First-principles data

| Compound | Symmetry | System | Theory | Remark | Result | measured |
|---|---|---|---|---|---|---|
| L10 MnPd | P4/mmm, #123 | +2% uniaxial strain along [001] | r2SCAN meta-GGA | - | a 2.867 angstrom; lattice constant c 3.630 angstrom; theoretical density 8.984 g cm⁻³; average nearest-neighbor distance 2.721 angstrom; min. Pd–1NN distance 2.721 angstrom; longest Pd bond length in the first coordination shell 2.867 angstrom | unstrained MnPd (P4/mmm): a = 2.877, c = 3.585 Å (diffraction) |
| wurtzite lanthanum mononitride | - | - | r2SCAN meta-GGA | - | a 4.158 angstrom; lattice constant c 5.834 angstrom; theoretical density 5.815 g cm⁻³; average nearest-neighbor distance 2.443 angstrom; min. NN distance for La 2.443 angstrom | LaN (Fm-3m): density 6.73 g/cm³ |
| IrAgCuAl | F$\bar{4}$3m, #216 | - | r2SCAN meta-GGA | without LO-TO splitting | highest optical phonon frequency at Γ 280 cm-1 | - |
| NaYOsH$_6$ | F$\bar{4}$3m, #216 | at 4 GPa | r2SCAN meta-GGA | without LO-TO splitting | highest optical phonon frequency at Γ 2026 cm-1 | - |
| MoSeTe | P$\bar{3}$m1, #164 | - | r2SCAN+rVV10 | - | lowest Γ-point phonon frequency excluding acoustic modes (imaginary reported as negative) 18.72 cm-1 | - |
| La5YAu4In2 | I4mm | - | GGA-PBEsol | - | cell volume per atom 26 Å3/atom | - |
| Hf4Ir4Bi3Sb | P-43m | - | r2SCANh | - | cell volume per atom 21 Å3/atom | - |
| PtZn$_2$Ga | P4/mmm, #123 | - | r2SCAN meta-GGA | - | theoretical density 11.06 g cm⁻³; average nearest-neighbor distance 2.533 angstrom; a 3.404 angstrom; lattice constant c 5.126 angstrom; average distance from the Pt site to its 10 nearest neighbors 2.683 angstrom | - |